- PtNi2 (Cmcm): r²SCAN+rVV10 atomic volume 12 A^3/atom
- Rb2CsKAg4S4 (C2/m): SCAN+rVV10 atomic volume 27 A^3/atom
- ordered BaPtZn0.25Cd0.75 (Imm2): PET-MAD-S 1.6 (machine-learned potential) atomic volume 28 A^3/atom
- ordered Sn0.25Ge0.125Si0.625 (R3m): r²SCAN atomic volume 24 A^3/atom
- ordered Ba0.5Ca0.5AgAs (P-3m1), -2% biaxial strain in the (11-20) plane: BEEF-vdW atomic volume 25 A^3/atom
- AgBiF4 (I41/amd), +1.6% biaxial strain in the (001) plane: r²SCAN+SOC atomic volume 15 A^3/atom
- Sr2SiGeO6 (P21): PBEsol atomic volume 14 A^3/atom
- TaPt2 (Immm), at 3 GPa: EAM (force field) (remark: doubtful: it relaxed to a cell whose proportions differ from the given one's by over 8%) atomic volume 16 A^3/atom [lab value: TaPt2 (Cmcm) at ambient pressure: volume = 15.90 Å³/atom (diffraction)]